Calculated properties

| Compound | Space group | System | Theory | Remark | Result | lab value |
|---|---|---|---|---|---|---|
| CuPt-ordered InP0.5As0.5 | - | neutral In antisite on the P site, 28 atoms/cell | r2SCAN+rVV10 | doubtful: the moment doesn't fit the electron count, so bands are partly filled on this k-mesh | calculated largest gap near EF 0.201 eV; calculated HOMO-LUMO gap 0.000 eV | - |
| MgPb2SeTe2 | P3m1, no. 156 | - | DFT (PBEsol) | - | length of lattice vector a 4.330 Å; c-axis length 10.74 Å | - |
| Ni2GeNb | Pmmn, no. 59 | (100)-oriented surface, 8.0 Å slab | DFT (PBE) | - | average DOS within approximately ±0.2 eV of the Fermi level 1.031 states/eV per atom | - |
| 6R-CaSi2 | R-3m | - | DFT (PBE) | - | cell volume per atom 22.0 Å³ per atom | CaSi2 (P-3m1): volume 22.25 Å³/atom (diffraction) |
| GaScMgO4 | Imma, no. 74 | neutral Mg vacancy, 28-atom host supercell, chemical potentials taken from the elemental phases | SevenNet-l3i5 (machine-learned potential) | - | defect formation enthalpy ΔHf 8.05 eV | - |
| HfWNi4 | C2/m | (100) surface, 3.9 Å film | DFT (PBEsol) | - | average DOS within approximately ±0.2 eV of the Fermi level 1.210 states/eV per atom | - |
| InCuSeS | Cc, no. 9 | (010)-oriented surface, 4.0 Å slab | r2SCAN meta-GGA | - | calculated smallest valence-to-conduction band gap at the same k-point 1.740 eV | bulk InCuSeS (alloy, I-42d): band gap 1.2 eV |
| Co2C | Pnnm | - | DFT (PBEsol) | - | average DOS within approximately ±0.2 eV of the Fermi level 0.937 states/eV per atom | - |